[MS2] ordered Hg0.5Cd0.5Se (space group P3m1, trigonal), under an applied pressure of 2 GPa: mean atomic volume = 28.0 Å³ per atom
[GGA-PBEsol] lanthanum ruthenium silicide LaRu3Si2 (space group P6/mmm, hexagonal), +1.2% isotropic strain within the (0001) plane: mean atomic volume = 16.4 Å³ per atom; vs experimental value: unstrained LaRu3Si2 (P63/m): volume 16.55 Å³/atom (diffraction)
[GGA-PBE] KYZr2O6 (space group Amm2): mean atomic volume = 14.4 Å³ per atom
[GGA-PBEsol] AlNb2C MAX phase (space group P63/mmc, hexagonal), +1% isotropic strain within the (11-20) plane: mean atomic volume = 14.5 Å³ per atom